Computed values

Q: What does PBEsol give for La4Pb3 in I-43d, No. 220?
A: The volume per atom is 33.2 Å3/atom.
In experiments on La4Pb3 (I-43d), the volume is 33.81 Å³/atom (diffraction).

Task: estimate the PBEsol result for In3AlN4 in Pm.
Answer: volume per atom 14.1 Å3/atom

Task: estimate the LDA result for InN in F-43m, No. 216.
Answer: volume per atom 15.0 Å3/atom
Measurements on InN (P63mc) find a volume of 15.39 Å³/atom (diffraction).

Task: estimate the PET-OMat-S (machine-learned potential) result for ordered TiSi0.5Ge0.5 in Pmmm, No. 47.
Answer: volume per atom 15.5 Å3/atom

Task: estimate the PBEsol result for AuCd in R-3m, No. 166.
Answer: volume per atom 18.3 Å3/atom
Measurements on AuCd (Pm-3m) find a volume of 18.30 Å³/atom (diffraction).

Q: What does PBEsol give for NaAuSe in P63/mmc?
A: The volume per atom is 22.6 Å3/atom.

Q: What does PBE give for CuZnSn in Fmmm, No. 69?
A: The volume per atom is 19.0 Å3/atom.

Q: What does r2SCAN+D3(BJ) give for Sn2Pt2S7Se in Cm?
A: The volume per atom is 21.7 Å3/atom.

Q: What does PBEsol give for W3GeSi5 in Cm, No. 8?
A: The volume per atom is 13.7 Å3/atom.

Task: estimate the PBE+D3(BJ) result for MoSeTe in P3m1, No. 156.
Answer: volume per atom 21.7 Å3/atom

Q: What does PBE give for CoNiB in Ima2?
A: The volume per atom is 8.7 Å3/atom.

Q: What does MACE-MPA-0 (machine-learned potential) give for Ta5NbN3 in Cm, No. 8?
A: The volume per atom is 13.6 Å3/atom.

Q: What does LDA give for beta-Si3N4?
A: The volume per atom is 10.3 Å3/atom.
Measurements on it find a volume of 10.39 Å³/atom (200 K, diffraction).

Task: estimate the r2SCAN result for ordered Ta0.5Nb0.5WO4 in Cmm2, No. 35.
Answer: volume per atom 11.5 Å3/atom

Task: estimate the AM05 result for 2H-GeC.
Answer: volume per atom 12.1 Å3/atom

Task: estimate the PBEsol result for hexagonal diamond Sn in P63/mmc.
Answer: volume per atom 34.7 Å3/atom
In experiments on Sn (I41/amd), the volume is 27.05 Å³/atom (diffraction).

Q: What does MACE-MPA-0 (machine-learned potential) give for BaPbZr2O6 in P4/mmm, No. 123?
A: The volume per atom is 15.2 Å3/atom.

Task: estimate the PET-OMAD-S (machine-learned potential) result for rock-salt LaAs in Fm-3m, No. 225.
Answer: volume per atom 28.9 Å3/atom
Experiment gives LaAs (Fm-3m) a volume of 28.72 Å³/atom (diffraction).

Task: estimate the r2SCAN result for ordered SrSe0.75S0.25 in Pm-3m, No. 221.
Answer: volume per atom 30.1 Å3/atom

Task: estimate the PBEsol result for ordered Na0.75Li0.25CuO in Imm2, No. 44.
Answer: volume per atom 14.1 Å3/atom

Task: estimate the PBE+D3(BJ) result for NiSe in P4/nmm, No. 129.
Answer: volume per atom 16.6 Å3/atom
Experimentally, NiSe (P63/mmc) has a volume of 15.51 Å³/atom (diffraction).

Task: estimate the SevenNet-0+D3(BJ) (machine-learned potential) result for Bi2InSbS2Te4 in Pm, No. 6.
Answer: volume per atom 29.4 Å3/atom

Q: What does PET-OMAD-S (machine-learned potential) give for LaAuAl3 in I4mm, No. 107?
A: The volume per atom is 20.3 Å3/atom.

Task: estimate the PBE+D3(BJ) result for SrBi2O4 in C2/m, No. 12.
Answer: volume per atom 18.0 Å3/atom

Q: What does PBEsol give for Cu2InScO4 in P-3m1, No. 164?
A: The volume per atom is 13.1 Å3/atom.

Q: What does SevenNet-0 (machine-learned potential) give for Ga5AlSb6 in Pm, No. 6?
A: The volume per atom is 30.1 Å3/atom.

Task: estimate the PET-MAD-S 1.6 (machine-learned potential) result for Ti2N in R-3m.
Answer: volume per atom 12.5 Å3/atom
In experiments on Ti2N (I41/amd), the volume is 12.58 Å³/atom (diffraction).

Q: What does PBE give for HfZrSe4 in Pc?
A: The volume per atom is 23.3 Å3/atom.

Task: estimate the PBE+D3(BJ) result for Hf2Te3S3 in Pm.
Answer: volume per atom 23.7 Å3/atom

Q: What does MACE-MPA-0+D3(BJ) (machine-learned potential) give for Li4SrB2O6 in P42/mnm, No. 136?
A: The volume per atom is 10.7 Å3/atom.

Task: estimate the PBE result for HfZr2N3 in P-3m1, No. 164.
Answer: volume per atom 12.0 Å3/atom

Task: estimate the vdW-DF2 result for HfZrGeSiO8 in Pm.
Answer: volume per atom 11.5 Å3/atom